Simulation summary

crystal  space group  system  functional  remark  result  measured
La2InSi2  Pbam, no. 55  -  r2SCAN+rVV10  -  magnetization M 0.00 μB/atom  -
strontium metaniobate  P21/c, no. 14  -  hybrid DFT (HSE06)  -  theoretical lowest direct bandgap 4.53 eV  band gap = 4.18 eV (powder, UV-vis diffuse reflectance absorption edge)
Pb7BeSn8Te16  Cm  -  HSEsol  -  volume 32.2 A^3/atom  -
TaCo4Ni15  P4/mmm  -  DFT (r2SCAN)  -  volume 10.9 A^3/atom  -
TaIrSi  Pnma  (111) surface  DFT (r2SCAN)  -  work function Φ 4.57 eV  -
VPt5  Cmmm, no. 65  -  OFR2  -  formation energy from the elements -0.36 eV/atom  -
ZnAuInSe3  Cm  -  r2SCAN+rVV10  -  magnetization M 0.00 μB/atom  -
HoPtIn  P-62m, no. 189  -  DFT (r2SCAN)  -  formation energy from the elements -1.14 eV/atom  -
Fe3Ni12Ge  Im-3m, no. 229  -  DFT (r2SCAN)  -  modulus of rigidity 101 GPa; Young's modulus E 260 GPa  -
barium hexafluoroplumbate(IV)  R-3m, no. 166  -  hybrid DFT (HSE06)  -  theoretical lowest direct bandgap 5.52 eV; theoretical E_g^SOC 5.56 eV; D_calc 5.88 g/cm3; energy relative to competing phases -38 meV atom⁻¹  -
HgIn4As4Se  R3m, no. 160  Pd(i) defect  the study of a defect (r2SCAN+rVV10, against HSE06's band edges)  -  defect formation energy (DFE) with E_F at the center of the band gap, under defect-favoring growth conditions 1.82 eV; interstitial formation energy at mid-gap (elemental reference) 0.74 eV  -
orthorhombic PtSi  Pnma  (011) surface  DFT (LDA)  -  surface energy 1.44 J/m2  -
Zr7Ta9C16  P-1, no. 2  -  DFT (r2SCAN)  -  magnetization M 0.00 μB/atom  -
Sc6ZnTe2  Pnma  (100) surface  r2SCAN+rVV10  -  surface energy 0.99 J/m2  -
NaCl-type cadmium(II) selenide  -  -  r2SCAN+rVV10  -  formation energy from the elements -0.67 eV/atom  CdSe (hexagonal, P63mc): formation enthalpy = -144.8 kJ/mol (298 K)
Pr4EuN5  R-3m, no. 166  -  r2SCAN+rVV10  4f moments left out; the magnetic order is undecided  max. atomic moment 6.26 μB; magnetization 0.41 T; spin polarization ratio at the Fermi energy (absolute value) 100 %; min(E_non-FM) − E_FM 2 meV per magnetic atom  -
Be8SnSi8Sb15  C2, no. 5  -  DFT (PBEsol)  -  D_calc 4.83 g/cm3; energy relative to competing phases 112 meV atom⁻¹; DOS(E_F) 0.14 per eV per atom  -
DyCu4Al8(100) surface  I4/mmm, no. 139  -  RPBE  -  hydrogen adsorption energy calculated with the RPBE functional -0.42 eV  -
Pd2B(101) surface  Pnnm, no. 58  -  RPBE  -  work function Φ 4.88 eV  -
ErAsSe  Pnma, no. 62  -  DFT (r2SCAN)  -  volume 21.7 A^3/atom  -
HgCd2O3  Immm, no. 71  neutral V(Cd) defect, Cd-rich  DFT (r2SCAN)  -  formation energy 4.00 eV  -
TiCoSi(101) surface  Pnma, no. 62  -  RPBE  on (101), with the saddle 0.28 eV below the gas  RPBE activation energy for NH3 dissociation from the gas phase 0.00 eV  -
Ag2BeSnTe4  I-42m  start: HSE06  G0W0@HSE06  -  minimum direct energy gap E_g from HSE06-based G₀W₀ 0.64 eV; difference between the lowest direct and fundamental band gaps (E_dir − E_g) from G₀W₀ on top of HSE06 0.02 eV  -
Be15AlSi16As32  I-4, no. 82  -  DFT (r2SCAN)  -  magnetization M 0.00 μB/atom  -